Relaxed structures from a DFT study of interstitial Pt in InSe (R3m)

They can include metastable forms and reference structures, such as a clean host or a free molecule. Learned potentials proposed many of the starting structures, and made any amorphous part.

A periodic cell (In64PtSe64, charge +1, atomic moments summing to 0.7 μB), relaxed in r2SCAN+rVV10:
129
Lattice="-16.0767 0 0 -8.0384 -13.9229 0 -8.0384 -4.641 16.8348" pbc="T T T"
In -24.118 -13.924 2.763
In -20.096 -13.92 2.762
In -16.071 -13.923 2.763
In -12.058 -13.922 2.767
In -22.104 -10.444 2.762
In -18.087 -10.442 2.762
In -14.065 -10.442 2.765
In -10.049 -10.441 2.765
In -20.094 -6.955 2.762
In -16.076 -6.959 2.764
In -12.055 -6.961 2.751
In -8.04 -6.959 2.764
In -18.087 -3.481 2.766
In -14.067 -3.482 2.764
In -10.047 -3.483 2.765
In -6.027 -3.479 2.767
Se -20.095 -11.602 4.036
Se -16.075 -11.602 4.033
Se -12.057 -11.602 4.037
Se -8.039 -11.602 4.033
Se -18.086 -8.121 4.033
Se -14.06 -8.117 4.035
Se -10.053 -8.118 4.039
Se -6.028 -8.121 4.029
Se -16.076 -4.641 4.037
Se -12.057 -4.648 4.038
Se -8.038 -4.641 4.037
Se -4.019 -4.639 4.037
Se -14.067 -1.161 4.032
Se -10.047 -1.16 4.03
Se -6.027 -1.161 4.038
Se -2.011 -1.161 4.035
Se -24.114 -13.918 7.104
Se -20.1 -13.921 7.116
Se -16.087 -13.919 7.105
Se -12.062 -13.922 7.119
Se -14.095 -10.458 7.108
Se -10.028 -10.457 7.108
Se -22.11 -10.442 7.116
Se -18.091 -10.441 7.119
Se -20.101 -6.968 7.104
Se -16.11 -6.974 7.107
Se -8.018 -6.972 7.108
Se -18.092 -3.48 7.119
Se -14.074 -3.451 7.106
Se -6.033 -3.479 7.121
Se -10.05 -3.45 7.105
Se -12.061 -6.959 7.161
In -24.135 -16.225 8.39
In -20.1 -16.231 8.394
In -16.068 -16.224 8.392
In -26.121 -12.784 8.391
In -22.11 -12.761 8.391
In -18.091 -12.762 8.391
In -14.079 -12.783 8.393
In -12.061 -9.397 8.358
In -20.102 -9.28 8.391
In -16.09 -9.286 8.397
In -8.032 -9.285 8.395
In -22.087 -5.797 8.392
In -18.115 -5.797 8.391
In -14.174 -5.742 8.356
In -9.953 -5.74 8.359
In -4.023 -2.318 8.394
Pt -12.068 -6.966 9.784
In -28.136 -16.241 11.182
In -24.133 -16.226 11.179
In -20.099 -16.23 11.177
In -16.067 -16.225 11.181
In -26.12 -12.783 11.18
In -22.109 -12.762 11.179
In -18.089 -12.764 11.179
In -14.078 -12.782 11.181
In -12.063 -9.396 11.214
In -24.106 -9.286 11.178
In -20.1 -9.28 11.18
In -16.089 -9.287 11.179
In -22.088 -5.798 11.181
In -18.112 -5.797 11.181
In -14.173 -5.744 11.21
In -9.952 -5.744 11.21
Se -12.061 -6.959 12.409
Se -24.112 -13.92 12.466
Se -20.099 -13.92 12.455
Se -16.085 -13.919 12.467
Se -12.06 -13.921 12.455
Se -14.094 -10.458 12.468
Se -10.028 -10.456 12.463
Se -22.107 -10.443 12.456
Se -18.091 -10.443 12.453
Se -20.099 -6.968 12.467
Se -16.106 -6.973 12.466
Se -8.018 -6.974 12.466
Se -18.089 -3.481 12.454
Se -14.072 -3.453 12.463
Se -10.05 -3.453 12.464
Se -6.032 -3.481 12.452
Se -28.135 -16.244 15.534
Se -24.114 -16.242 15.54
Se -20.097 -16.245 15.542
Se -16.08 -16.243 15.54
Se -26.123 -12.761 15.541
Se -22.107 -12.763 15.538
Se -18.086 -12.764 15.535
Se -14.07 -12.761 15.543
Se -24.117 -9.281 15.542
Se -20.097 -9.281 15.535
Se -16.077 -9.282 15.541
Se -12.059 -9.275 15.537
Se -22.107 -5.804 15.54
Se -18.087 -5.804 15.543
Se -14.063 -5.805 15.536
Se -10.055 -5.804 15.539
In -26.128 -15.085 16.809
In -22.106 -15.081 16.811
In -18.087 -15.08 16.811
In -14.066 -15.086 16.809
In -24.113 -11.603 16.811
In -20.095 -11.602 16.8
In -16.081 -11.603 16.811
In -12.057 -11.602 16.808
In -22.103 -8.123 16.811
In -18.09 -8.125 16.812
In -14.069 -8.122 16.814
In -10.048 -8.123 16.814
In -20.098 -4.638 16.809
In -16.076 -4.64 16.808
In -12.06 -4.64 16.814
In -8.038 -4.64 16.808

A periodic cell (In64PtSe64, charge -1, atomic moments summing to 0.7 μB), relaxed in r2SCAN+rVV10:
129
Lattice="-16.0767 0 0 -8.0384 -13.9229 0 -8.0384 -4.641 16.8348" pbc="T T T"
Pt -2.01 -1.148 1.357
In -20.115 -13.918 2.746
In -22.108 -10.466 2.743
In -10.048 -10.475 2.736
In -12.055 -6.963 2.75
In -8.043 -6.963 2.75
In -14.094 -3.47 2.74
In -16.056 -13.918 2.757
In -14.062 -10.461 2.756
In -18.086 -10.444 2.755
In -20.077 -6.951 2.75
In -16.091 -6.95 2.754
In -10.05 -3.49 2.752
In -6.008 -3.47 2.759
In -24.36 -14.069 3.038
In -18.091 -3.19 3.027
In -11.801 -14.072 3.056
Se -20.093 -11.604 4.025
Se -16.081 -11.601 4.031
Se -12.06 -11.602 4.03
Se -8.034 -11.601 4.021
Se -18.085 -8.131 4.03
Se -14.073 -8.126 4.012
Se -10.049 -8.136 4.009
Se -6.022 -8.13 4
Se -16.082 -4.644 4.021
Se -12.068 -4.642 4.011
Se -8.036 -4.644 4.02
Se -4.015 -4.649 4.027
Se -14.06 -1.163 4.024
Se -10.051 -1.16 4.004
Se -6.034 -1.161 4.037
Se -26.111 -15.096 4.851
Se -20.093 -13.906 7.105
Se -16.079 -13.906 7.11
Se -22.085 -10.454 7.111
Se -14.087 -10.455 7.108
Se -10.046 -10.466 7.085
Se -18.086 -10.445 7.141
Se -20.082 -6.976 7.113
Se -16.099 -6.974 7.108
Se -12.062 -6.967 7.114
Se -8.039 -6.967 7.114
Se -14.083 -3.476 7.081
Se -10.049 -3.484 7.114
Se -6.013 -3.479 7.089
Se -24.075 -13.905 7.197
Se -12.097 -13.905 7.202
Se -18.088 -3.531 7.205
In -18.087 -12.772 8.398
In -10.045 -12.754 8.412
In -22.064 -12.744 8.436
In -14.106 -12.743 8.439
In -20.1 -9.281 8.401
In -16.071 -9.279 8.399
In -12.058 -9.306 8.351
In -8.035 -9.305 8.355
In -18.089 -5.849 8.445
In -14.088 -5.795 8.351
In -10.049 -5.806 8.394
In -6.014 -5.798 8.359
In -16.062 -2.33 8.412
In -12.075 -2.311 8.35
In -8.022 -2.313 8.352
In -4.032 -2.331 8.418
In -20.12 -16.214 11.132
In -16.055 -16.213 11.133
In -24.101 -9.317 11.136
In -12.072 -9.318 11.132
In -22.073 -5.8 11.14
In -14.106 -5.798 11.133
In -28.141 -16.249 11.202
In -24.106 -16.249 11.197
In -26.122 -12.757 11.196
In -22.079 -12.751 11.214
In -18.085 -12.771 11.189
In -14.087 -12.749 11.216
In -20.101 -9.278 11.19
In -16.07 -9.276 11.19
In -18.086 -5.83 11.222
In -10.05 -5.802 11.18
Se -18.085 -10.444 12.449
Se -10.049 -10.424 12.439
Se -12.1 -6.989 12.361
Se -8.002 -6.989 12.366
Se -14.047 -3.496 12.441
Se -6.05 -3.493 12.441
Se -10.05 -3.433 12.359
Se -24.107 -13.922 12.456
Se -20.083 -13.934 12.473
Se -16.083 -13.932 12.471
Se -12.061 -13.921 12.459
Se -22.107 -10.431 12.472
Se -14.065 -10.431 12.471
Se -20.111 -6.968 12.476
Se -16.062 -6.967 12.476
Se -18.084 -3.488 12.46
Se -10.071 -5.8 14.741
Se -28.135 -16.242 15.524
Se -24.127 -16.245 15.533
Se -20.118 -16.242 15.523
Se -16.081 -16.237 15.514
Se -26.131 -12.769 15.527
Se -22.122 -12.767 15.546
Se -18.098 -12.766 15.531
Se -14.068 -12.764 15.549
Se -24.129 -9.289 15.528
Se -20.111 -9.28 15.533
Se -16.08 -9.279 15.538
Se -12.07 -9.284 15.537
Se -22.11 -5.799 15.516
Se -14.083 -5.803 15.531
Se -18.094 -5.794 15.555
In -10.059 -7.84 16.527
In -11.839 -4.775 16.538
In -8.287 -4.773 16.511
In -26.132 -15.082 16.803
In -22.112 -15.098 16.809
In -18.098 -15.108 16.788
In -14.078 -15.103 16.797
In -24.137 -11.591 16.807
In -20.103 -11.6 16.798
In -16.09 -11.601 16.798
In -12.048 -11.59 16.805
In -22.137 -8.106 16.792
In -18.096 -8.127 16.801
In -14.059 -8.11 16.814
In -20.128 -4.635 16.801
In -16.066 -4.636 16.812

A periodic cell (In64PtSe64, charge +2), relaxed in r2SCAN+rVV10 with forces of up to 0.13 eV/Å left:
129
Lattice="-16.0767 0 0 -8.0384 -13.9229 0 -8.0384 -4.641 16.8348" pbc="T T T"
In -22.098 -10.446 2.746
In -24.109 -13.922 2.77
In -20.095 -13.923 2.768
In -16.07 -13.919 2.765
In -12.057 -13.919 2.764
In -18.084 -10.436 2.763
In -14.065 -10.435 2.762
In -10.041 -10.436 2.763
In -20.086 -6.959 2.765
In -16.078 -6.952 2.771
In -12.058 -6.953 2.772
In -8.04 -6.959 2.762
In -18.081 -3.479 2.766
In -14.069 -3.479 2.773
In -10.051 -3.48 2.766
In -6.026 -3.476 2.765
Se -20.098 -11.596 4.043
Se -16.076 -11.597 4.035
Se -12.05 -11.594 4.032
Se -8.027 -11.593 4.041
Se -18.084 -8.121 4.042
Se -14.067 -8.118 4.034
Se -10.046 -8.12 4.037
Se -6.027 -8.13 4.03
Se -16.078 -4.638 4.046
Se -12.058 -4.638 4.043
Se -8.037 -4.645 4.036
Se -4.019 -4.643 4.037
Se -14.065 -1.159 4.046
Se -10.044 -1.158 4.037
Se -6.026 -1.159 4.04
Se -2.009 -1.156 4.037
Se -24.136 -13.951 7.129
Se -20.072 -13.948 7.134
Se -16.066 -13.929 7.102
Se -12.063 -13.928 7.1
Se -18.047 -10.457 7.136
Se -14.067 -10.454 7.083
Se -10.087 -10.453 7.131
Se -16.07 -6.959 7.098
Se -12.064 -6.956 7.098
Se -20.084 -6.93 7.128
Se -8.048 -6.927 7.132
Se -18.091 -3.48 7.088
Se -14.064 -3.491 7.103
Se -10.04 -3.476 7.086
Se -6.026 -3.474 7.099
Se -22.109 -10.452 7.154
In -22.105 -12.869 8.337
In -20.005 -9.233 8.317
In -8.126 -9.233 8.317
In -18.052 -12.788 8.399
In -14.064 -12.761 8.388
In -10.075 -12.786 8.394
In -16.019 -9.258 8.39
In -12.111 -9.258 8.388
In -18.039 -5.769 8.391
In -14.066 -5.802 8.389
In -10.092 -5.765 8.39
In -6.023 -5.763 8.393
In -16.08 -2.377 8.391
In -12.049 -2.375 8.393
In -8.037 -2.322 8.386
In -4.015 -2.321 8.385
Pt -22.093 -10.403 9.78
In -24.113 -16.291 11.182
In -20.087 -16.297 11.184
In -28.123 -16.238 11.179
In -16.075 -16.238 11.181
In -22.099 -12.865 11.229
In -26.144 -12.781 11.173
In -18.053 -12.786 11.178
In -14.059 -12.761 11.182
In -16.017 -9.26 11.18
In -12.107 -9.258 11.178
In -24.197 -9.238 11.238
In -19.999 -9.239 11.243
In -22.104 -5.761 11.171
In -18.04 -5.769 11.181
In -14.066 -5.801 11.186
In -10.092 -5.767 11.179
Se -24.13 -13.945 12.444
Se -20.072 -13.949 12.444
Se -22.101 -10.455 12.41
Se -18.045 -10.454 12.439
Se -10.079 -10.449 12.434
Se -20.089 -6.934 12.432
Se -8.047 -6.934 12.429
Se -16.064 -13.924 12.471
Se -12.054 -13.923 12.468
Se -14.062 -10.454 12.486
Se -16.07 -6.962 12.472
Se -12.062 -6.959 12.471
Se -18.088 -3.474 12.48
Se -14.064 -3.488 12.474
Se -10.035 -3.475 12.483
Se -6.023 -3.466 12.46
Se -28.128 -16.25 15.53
Se -24.114 -16.242 15.533
Se -20.094 -16.24 15.534
Se -16.077 -16.248 15.532
Se -26.124 -12.764 15.532
Se -22.109 -12.751 15.54
Se -18.092 -12.762 15.536
Se -14.066 -12.767 15.539
Se -24.111 -9.287 15.535
Se -20.106 -9.286 15.54
Se -16.081 -9.287 15.536
Se -12.057 -9.286 15.536
Se -22.106 -5.803 15.541
Se -18.087 -5.804 15.54
Se -14.068 -5.802 15.532
Se -10.048 -5.801 15.54
In -26.124 -15.086 16.806
In -22.105 -15.086 16.803
In -18.081 -15.088 16.804
In -14.062 -15.092 16.792
In -24.124 -11.6 16.815
In -20.094 -11.601 16.816
In -16.075 -11.603 16.804
In -12.055 -11.602 16.808
In -22.11 -8.118 16.817
In -18.085 -8.122 16.809
In -14.067 -8.12 16.806
In -10.05 -8.121 16.808
In -20.093 -4.64 16.813
In -16.073 -4.641 16.809
In -12.062 -4.642 16.808
In -8.039 -4.64 16.814

A periodic cell (In24PtSe24, charge +2), relaxed in HSE06:
49
Lattice="-8.0384 2.3205 -8.4174 -2.0096 -8.1217 -8.4174 -10.048 1.1602 8.4174" pbc="T T T"
In -10.067 -5.819 -14.079
Se -10.033 -3.496 -12.826
Se -10.039 -5.792 -9.715
Se -6.047 -5.839 -9.686
Se -12.063 -2.292 -9.726
Se -8.067 -2.334 -9.689
In -8.05 -4.655 -8.43
In -16.079 -4.606 -8.449
In -12.015 -4.591 -8.448
In -10.082 -1.151 -8.43
In -16.077 -4.616 -5.67
In -12.019 -4.597 -5.66
In -14.081 -1.17 -5.669
In -8.052 -4.66 -5.648
In -4.031 -4.737 -5.589
In -10.084 -1.15 -5.646
In -6.116 -1.119 -5.598
In -12.068 2.248 -5.649
Se -6.043 -5.853 -4.406
Se -14.051 -5.773 -4.43
Se -10.052 -5.81 -4.384
Se -16.076 -2.323 -4.379
Se -12.076 -2.306 -4.373
Se -8.063 -2.336 -4.399
Se -4.016 -2.32 -4.45
Se -14.075 1.128 -4.372
Se -10.039 1.152 -4.373
Se -6.018 1.176 -4.401
Se -12.05 -4.653 -1.287
Se -8.045 -4.634 -1.321
Se -10.018 -1.156 -1.275
Se -6.024 -1.18 -1.312
Se -2.019 -1.17 -1.294
Se -16.075 2.341 -1.287
Se -12.038 2.367 -1.27
Se -14.061 -1.155 -1.237
In -14.074 -3.575 -0.093
In -16.161 0.046 -0.093
In -11.975 0.061 -0.095
In -10.033 -3.487 -0.032
In -6.044 -3.488 -0.038
In -4.035 -0.058 -0.016
In -7.994 0.016 -0.035
In -0.022 -0.016 -0.025
Pt -14.077 -1.17 1.363
In -10.03 -3.499 2.745
In -11.973 0.044 2.816
In -7.997 0.007 2.753
Se -10.018 -1.174 3.996

A periodic cell (In24PtSe24, charge +1, net moment 1 μB), relaxed in HSE06:
49
Lattice="-8.0384 2.3205 -8.4174 -2.0096 -8.1217 -8.4174 -10.048 1.1602 8.4174" pbc="T T T"
In -10.046 -5.805 -14.08
Se -10.025 -3.493 -12.804
Se -10.049 -5.801 -9.698
Se -6.054 -5.826 -9.708
Se -12.062 -2.302 -9.716
Se -8.07 -2.34 -9.715
In -4.026 -4.758 -8.48
In -6.135 -1.109 -8.481
In -16.08 -4.631 -8.446
In -12.043 -4.611 -8.447
In -8.046 -4.648 -8.435
In -10.065 -1.162 -8.433
In -16.075 -4.633 -5.667
In -12.042 -4.614 -5.661
In -8.042 -4.648 -5.655
In -14.072 -1.165 -5.672
In -4.025 -4.758 -5.622
In -10.064 -1.159 -5.648
In -6.13 -1.111 -5.629
Se -4.012 -2.322 -4.455
Se -14.057 -5.772 -4.399
Se -10.049 -5.808 -4.405
Se -6.048 -5.833 -4.387
Se -16.073 -2.322 -4.398
Se -12.069 -2.31 -4.385
Se -8.058 -2.337 -4.38
Se -14.067 1.137 -4.385
Se -10.033 1.159 -4.396
Se -6.017 1.176 -4.388
Se -12.044 -4.65 -1.303
Se -8.049 -4.641 -1.292
Se -10.027 -1.164 -1.297
Se -6.023 -1.172 -1.301
Se -2.016 -1.166 -1.278
Se -16.074 2.339 -1.304
Se -12.049 2.358 -1.295
Se -14.066 -1.16 -1.232
In -11.964 0.065 -0.064
In -10.049 -3.479 -0.027
In -6.039 -3.485 -0.035
In -8.017 -0.001 -0.032
In -4.032 -0.027 -0.016
Pt -14.072 -1.169 1.363
In -10.042 -3.487 2.752
In -8.014 -0.006 2.754
In -4.024 -0.036 2.767
In -11.957 0.055 2.79
Se -10.019 -1.175 4.023
In -10.051 1.156 8.388

A periodic cell (In24PtSe24), relaxed in HSE06:
49
Lattice="-8.0384 2.3205 -8.4174 -2.0096 -8.1217 -8.4174 -10.048 1.1602 8.4174" pbc="T T T"
In -10.047 -5.832 -14.104
Se -10.057 -3.509 -12.848
Se -8.061 -2.346 -10.123
Se -10.08 -5.85 -9.715
Se -6.026 -5.85 -9.707
Se -12.099 -2.355 -9.701
In -8.054 -4.608 -8.635
In -10.011 -1.213 -8.636
In -16.054 -4.688 -8.417
In -12.07 -4.674 -8.432
Pt -8.036 -2.337 -7.295
In -12.046 -4.674 -5.655
In -4.035 -4.664 -5.683
In -14.048 -1.178 -5.672
In -16.072 -4.72 -5.647
In -8.047 -4.366 -5.506
In -9.801 -1.323 -5.517
In -6.295 -1.332 -5.491
Se -12.017 -2.335 -4.46
Se -10.033 1.103 -4.455
Se -14.047 -5.817 -4.364
Se -10.003 -5.809 -4.439
Se -6.06 -5.79 -4.446
Se -16.067 -2.363 -4.447
Se -4.068 -2.344 -4.444
Se -14.073 1.13 -4.395
Se -6.049 1.097 -4.435
Se -8.059 -2.345 -3.751
Se -12.078 -4.663 -1.309
Se -14.045 -1.165 -1.295
Se -10.082 -1.171 -1.25
Se -6.009 -1.178 -1.285
Se -2.034 -1.152 -1.28
Se -16.057 2.336 -1.317
Se -12.058 2.305 -1.31
Se -8.054 -4.694 -1.245
In -16.143 -0.033 -0.229
In -14.078 -3.49 -0.038
In -10.079 -3.513 -0.037
In -6.054 -3.491 -0.025
In -12.07 0.018 -0.004
In -8.034 -0.045 -0.032
In -4.042 -0.026 0.015
In -10.055 -3.505 2.738
In -8.02 -0.012 2.741
In -12.106 0.01 2.764
In -4.031 -0.019 2.78
Se -10.059 -1.164 3.965
In -10.043 1.14 8.376

A periodic cell (In24PtSe24, charge -1, net moment 1 μB), relaxed in HSE06:
49
Lattice="-8.0384 2.3205 -8.4174 -2.0096 -8.1217 -8.4174 -10.048 1.1602 8.4174" pbc="T T T"
In -10.358 -5.922 -13.781
Se -10.103 -3.453 -12.804
Se -6.107 -5.76 -9.684
Se -12.124 -2.279 -9.72
Se -8.119 -2.302 -9.694
Se -10.054 -5.749 -9.648
In -10.117 -0.844 -8.721
In -12.087 -4.577 -8.45
In -4.067 -4.639 -8.473
In -6.132 -1.092 -8.468
In -16.196 -4.567 -8.428
In -8.077 -4.588 -8.376
Pt -10.103 1.211 -7.062
In -4.068 -4.671 -5.702
In -16.185 -4.564 -5.665
In -12.064 -4.572 -5.683
In -6.134 -1.111 -5.697
In -8.077 -4.601 -5.61
In -14.089 -1.127 -5.641
In -10.11 -0.825 -5.39
In -11.847 2.209 -5.359
Se -14.118 -5.712 -4.492
Se -4.128 -2.331 -4.484
Se -10.095 -5.781 -4.393
Se -6.061 -5.777 -4.385
Se -16.099 -2.283 -4.358
Se -12.083 -2.29 -4.382
Se -8.103 -2.269 -4.395
Se -14.101 1.184 -4.387
Se -6.084 1.181 -4.395
Se -10.098 1.183 -3.569
Se -2.096 -1.122 -2.082
Se -12.107 -4.601 -1.336
Se -8.084 -4.592 -1.295
Se -14.14 -1.118 -1.26
Se -6.088 -1.139 -1.274
Se -16.151 2.381 -1.306
Se -10.107 -1.167 -1.175
Se -12.146 2.374 -1.19
In -3.856 -0.095 -0.286
In -0.324 -0.081 -0.331
In -10.11 -3.524 0.003
In -6.07 -3.448 -0.009
In -12.139 0.023 0.018
In -8.066 0.037 -0.01
In -10.083 -3.525 2.768
In -12.125 0.023 2.79
In -8.04 0.029 2.754
Se -10.063 -1.165 3.947

A periodic cell (In24PtSe24, charge +4), relaxed in HSE06 with forces of up to 0.15 eV/Å left:
49
Lattice="-8.0384 2.3205 -8.4174 -2.0096 -8.1217 -8.4174 -10.048 1.1602 8.4174" pbc="T T T"
In -9.997 -5.818 -14.079
Se -10.028 -3.485 -12.875
Se -6.067 -5.865 -9.798
Se -10.096 -5.806 -9.797
Se -8.09 -2.331 -9.804
Se -12.285 -2.189 -9.592
In -8.067 -4.661 -8.582
In -16.071 -4.689 -8.469
In -12.122 -4.697 -8.512
In -10.006 -1.15 -8.503
In -14.127 -1.077 -7.992
In -8.041 -4.685 -5.795
In -3.934 -4.66 -5.809
In -5.968 -1.127 -5.798
In -12.039 -4.624 -5.687
In -16.043 -4.641 -5.649
In -10.094 -1.153 -5.597
In -12.054 2.286 -5.574
In -14.068 -1.126 -5.235
Se -10.015 -5.783 -4.464
Se -14.023 -5.789 -4.41
Se -5.971 -5.558 -4.359
Se -7.785 -2.456 -4.368
Se -4.082 -2.403 -4.442
Se -5.985 1.118 -4.436
Se -10.002 1.157 -4.364
Se -16.147 -2.379 -4.305
Se -11.972 -2.382 -4.287
Se -14.071 1.29 -4.248
Pt -6.044 -3.519 -2.787
Se -14.091 -1.19 -1.355
Se -12.027 -4.668 -1.335
Se -6.039 -1.298 -1.272
Se -10.118 -1.148 -1.292
Se -16.067 2.346 -1.342
Se -12.094 2.269 -1.324
Se -1.999 -1.143 -1.244
Se -7.88 -4.549 -1.149
In -14.092 -3.53 -0.17
In -16.109 -0.006 -0.161
In -10.088 -3.454 -0.069
In -8.109 0.001 -0.084
In -12.004 -6.951 -0.034
In -12.149 -0.033 -0.029
In -4.008 0.018 -0.037
In -8.003 0.011 2.728
In -10.011 -3.485 2.757
In -12.036 0.015 2.792
Se -10.017 -1.158 3.97

A periodic cell (In24PtSe24, charge +3, net moment 1 μB), relaxed in HSE06:
49
Lattice="-8.0384 2.3205 -8.4174 -2.0096 -8.1217 -8.4174 -10.048 1.1602 8.4174" pbc="T T T"
In -10.012 -5.813 -14.083
Se -10.043 -3.479 -12.871
Se -6.042 -5.869 -9.811
Se -10.093 -5.804 -9.772
Se -8.083 -2.318 -9.796
Se -12.226 -2.201 -9.57
In -8.038 -4.663 -8.594
In -16.047 -4.656 -8.474
In -12.099 -4.676 -8.48
In -10.001 -1.155 -8.467
In -14.091 -1.08 -8.006
In -8.036 -4.714 -5.819
In -3.979 -4.714 -5.817
In -6.002 -1.104 -5.841
In -16.052 -4.625 -5.662
In -12.049 -4.631 -5.67
In -10.061 -1.185 -5.585
In -12.065 2.291 -5.592
In -14.076 -1.132 -5.257
Se -10.015 -5.785 -4.462
Se -7.837 -2.444 -4.464
Se -14.047 -5.797 -4.395
Se -6 -5.663 -4.399
Se -4.192 -2.454 -4.437
Se -10.011 1.143 -4.389
Se -5.993 1.12 -4.446
Se -16.153 -2.375 -4.292
Se -11.983 -2.381 -4.289
Se -14.074 1.272 -4.243
Pt -6.03 -3.464 -2.808
Se -14.076 -1.18 -1.371
Se -16.051 2.385 -1.356
Se -12.004 -4.654 -1.34
Se -10.118 -1.124 -1.26
Se -12.068 2.267 -1.297
Se -7.849 -4.515 -1.206
Se -6.033 -1.278 -1.212
Se -1.991 -1.152 -1.232
In -14.081 -3.523 -0.175
In -16.092 0.024 -0.194
In -10.059 -3.444 -0.063
In -8.092 0.015 -0.054
In -12.003 -6.939 -0.033
In -12.164 -0.033 -0.001
In -3.995 0.025 -0.009
In -10.017 -3.498 2.748
In -12.067 -0.001 2.832
In -8.012 0 2.754
Se -10.035 -1.172 3.989

A periodic cell (In24PtSe24, charge +2), relaxed in DD-RSH-CAM:
49
Lattice="-8.0384 2.3205 -8.4174 -2.0096 -8.1217 -8.4174 -10.048 1.1602 8.4174" pbc="T T T"
In -10.066 -5.82 -14.07
Se -10.032 -3.497 -12.815
Se -10.04 -5.792 -9.725
Se -6.048 -5.839 -9.697
Se -12.063 -2.29 -9.737
Se -8.068 -2.334 -9.701
In -16.08 -4.605 -8.459
In -12.016 -4.59 -8.457
In -8.05 -4.655 -8.44
In -10.082 -1.151 -8.44
In -16.077 -4.615 -5.66
In -12.02 -4.597 -5.651
In -14.081 -1.17 -5.661
In -8.052 -4.66 -5.638
In -4.031 -4.74 -5.581
In -10.084 -1.15 -5.636
In -6.118 -1.117 -5.59
In -12.068 2.247 -5.64
Se -4.017 -2.321 -4.455
Se -6.043 -5.854 -4.395
Se -14.051 -5.772 -4.419
Se -10.053 -5.81 -4.374
Se -16.075 -2.323 -4.367
Se -12.076 -2.305 -4.362
Se -8.064 -2.336 -4.387
Se -14.075 1.126 -4.361
Se -10.039 1.153 -4.363
Se -6.018 1.177 -4.389
Se -12.049 -4.653 -1.298
Se -8.045 -4.634 -1.333
Se -10.017 -1.157 -1.287
Se -6.023 -1.18 -1.323
Se -2.02 -1.17 -1.305
Se -16.075 2.342 -1.299
Se -12.039 2.369 -1.281
Se -14.061 -1.155 -1.233
In -14.073 -3.578 -0.101
In -16.164 0.048 -0.101
In -11.973 0.062 -0.103
In -10.033 -3.487 -0.041
In -6.045 -3.488 -0.048
In -4.035 -0.057 -0.025
In -7.994 0.015 -0.044
In -0.022 -0.015 -0.034
Pt -14.076 -1.17 1.363
In -10.03 -3.5 2.755
In -11.97 0.045 2.824
In -7.997 0.005 2.763
Se -10.017 -1.176 4.007

A periodic cell (In24PtSe24, charge +1, net moment 1 μB), relaxed in DD-RSH-CAM:
49
Lattice="-8.0384 2.3205 -8.4174 -2.0096 -8.1217 -8.4174 -10.048 1.1602 8.4174" pbc="T T T"
In -10.045 -5.805 -14.071
Se -10.025 -3.493 -12.794
Se -10.05 -5.801 -9.708
Se -6.055 -5.827 -9.718
Se -12.062 -2.301 -9.727
Se -8.07 -2.339 -9.724
In -4.026 -4.757 -8.489
In -16.08 -4.631 -8.455
In -12.043 -4.61 -8.456
In -6.134 -1.109 -8.49
In -8.046 -4.649 -8.444
In -10.066 -1.162 -8.442
In -16.075 -4.633 -5.658
In -12.042 -4.614 -5.651
In -14.072 -1.166 -5.663
In -4.025 -4.758 -5.612
In -8.042 -4.648 -5.645
In -10.065 -1.159 -5.639
In -6.129 -1.111 -5.619
In -12.063 2.283 -5.641
Se -4.012 -2.323 -4.454
Se -14.057 -5.772 -4.389
Se -10.049 -5.809 -4.395
Se -6.047 -5.834 -4.377
Se -16.072 -2.322 -4.388
Se -12.069 -2.31 -4.374
Se -8.059 -2.337 -4.37
Se -14.066 1.136 -4.374
Se -10.032 1.159 -4.386
Se -6.017 1.176 -4.378
Se -12.044 -4.65 -1.312
Se -8.049 -4.641 -1.303
Se -10.026 -1.164 -1.306
Se -6.022 -1.172 -1.311
Se -2.017 -1.166 -1.288
Se -16.074 2.339 -1.314
Se -12.05 2.359 -1.305
Se -14.067 -1.16 -1.233
In -11.965 0.065 -0.073
In -10.048 -3.479 -0.036
In -6.039 -3.485 -0.045
In -8.016 -0.001 -0.041
In -4.032 -0.027 -0.025
Pt -14.072 -1.169 1.364
In -10.041 -3.488 2.761
In -8.014 -0.006 2.764
In -11.958 0.055 2.8
Se -10.018 -1.175 4.032
In -10.052 1.156 8.379

A periodic cell (In24PtSe24), relaxed in DD-RSH-CAM:
49
Lattice="-8.0384 2.3205 -8.4174 -2.0096 -8.1217 -8.4174 -10.048 1.1602 8.4174" pbc="T T T"
In -10.047 -5.83 -14.095
Se -10.056 -3.509 -12.837
Se -8.061 -2.346 -10.127
Se -10.078 -5.847 -9.723
Se -6.028 -5.847 -9.715
Se -12.095 -2.355 -9.709
In -8.054 -4.603 -8.639
In -10.007 -1.215 -8.64
In -16.057 -4.688 -8.427
In -12.071 -4.674 -8.44
Pt -8.036 -2.338 -7.283
In -4.033 -4.665 -5.674
In -14.048 -1.178 -5.663
In -16.071 -4.72 -5.639
In -12.047 -4.675 -5.646
In -8.047 -4.377 -5.505
In -9.81 -1.318 -5.516
In -6.286 -1.327 -5.489
Se -14.048 -5.818 -4.354
Se -10.005 -5.81 -4.427
Se -6.057 -5.791 -4.436
Se -16.067 -2.364 -4.437
Se -12.019 -2.336 -4.449
Se -4.065 -2.346 -4.434
Se -14.073 1.129 -4.385
Se -10.033 1.105 -4.444
Se -6.049 1.1 -4.425
Se -8.058 -2.345 -3.764
Se -12.079 -4.663 -1.319
Se -8.053 -4.692 -1.255
Se -14.049 -1.165 -1.303
Se -10.08 -1.171 -1.262
Se -6.01 -1.179 -1.296
Se -2.033 -1.155 -1.288
Se -16.06 2.333 -1.326
Se -12.059 2.304 -1.319
In -16.147 -0.036 -0.233
In -14.078 -3.49 -0.046
In -10.08 -3.513 -0.046
In -6.052 -3.491 -0.033
In -12.071 0.016 -0.014
In -8.034 -0.043 -0.041
In -4.042 -0.025 0.005
In -10.055 -3.505 2.747
In -12.105 0.01 2.772
In -8.02 -0.012 2.75
In -4.032 -0.02 2.788
Se -10.059 -1.164 3.975
In -10.043 1.14 8.368
